Within PBEsol, the (110) surface of rocksalt aluminum nitride (22.9 Å film) is found to have a mean distance to the nearest neighbour of 1.994 Å, a distance between the film's outermost nuclei of 21.39 Å and a shortest distance between two atoms of 1.928 Å.
An isolated sheet of indium monosulfide (P63/mmc) (3 layers) was studied in PBEsol, where its mean electron mass equals 0.20 m_e.
The (10-10) surface of KTlCl2 (P-3m1) (11.2 Å film) was studied in PBEsol, where its mean distance to the nearest neighbour equals 3.023 Å, its distance between the film's outermost nuclei equals 9.334 Å and its shortest distance between two atoms equals 2.974 Å.
A neutral Li interstitial in rutile TiO2 (P42/mnm) (24-atom cell) was studied in LAK (remark: doubtful), where its net spin moment of the cell equals 0.100 μB and its largest spin moment on one atom equals 0.017 μB.
Ti4V4Mn4Fe3Co (I4mm) was studied in PBEsol, where its volume equals 11.9 Å³/atom.
KMgSb (P63mc) was studied in mBJ, where its computed widest gap near the Fermi level equals 1.644 eV and its computed gap between filled and empty levels equals 1.644 eV.
The (111) surface of cubic silver oxide (Pn-3m) (8.1 Å film) was studied in PBE+D4, where its electron affinity equals 4.58 eV.
The (11-20) surface of V2MnCoSb2 (R3m) (4.1 Å film) was studied in PBE (remark: doubtful), where its mean distance to the nearest neighbour equals 2.194 Å, its distance between the film's outermost nuclei equals 2.849 Å and its shortest distance between two atoms equals 1.877 Å.
MgZnO2 (Pmmn) was studied in HSE06@PBE, where its computed band gap equals 4.28 eV. As measured, MgZnO2 (alloy, P63mc) has a band gap of 4.5 eV (film).
Se incorporated on the P sublattice (site 1 of 2) in Al2PAs (R3m) (1 in 8) was studied in PBE (remark: doubtful), where its net spin moment of the cell equals 0.333 μB and its largest spin moment on one atom equals 0.010 μB.
Within PBEsol, a neutral vacancy on the Si sublattice in α-diplatinum silicide (24-atom cell) is found to have a density of states within about 0.4 eV of the Fermi level of 0.297 states/eV per atom.
Within PBE, the (100) surface of LiAgF2 (Pmn21) (9.4 Å film) is found to have an ionization energy of 5.99 eV.
The (010) surface of Nb2AsP (Imm2) (3.4 Å film) was studied in LDA (remark: doubtful: the gap is so narrow that the bands may be crossed or inverted), where its computed band gap equals 0.07 eV.
The (11-20) surface of Zn4SSeTe2 (P3m1) (6.1 Å film) was studied in PBEsol, where its computed smallest direct gap equals 2.192 eV.
rock-salt HfN (Fm-3m) was studied in PBEsol+SOC, where its density of states within about 0.2 eV of the Fermi level equals 0.295 states/eV per atom and its mean Fermi velocity equals 10.88 10⁵ m/s.
Within PET-OMat-S (machine-learned potential), Cd incorporated on the Zn sublattice (site 1 of 2) in 4H-zinc sulfide (P63mc) (1 in 16) is found to have a substitution energy of 0.53 eV.